First-principles data

1. TiC₂ (space group P6/mmm): r2SCAN volume 7.9 Å³/atom
2. cooperite (PtS): LDA volume 18.0 Å³/atom; vs measured: volume 18.36 Å³/atom (diffraction)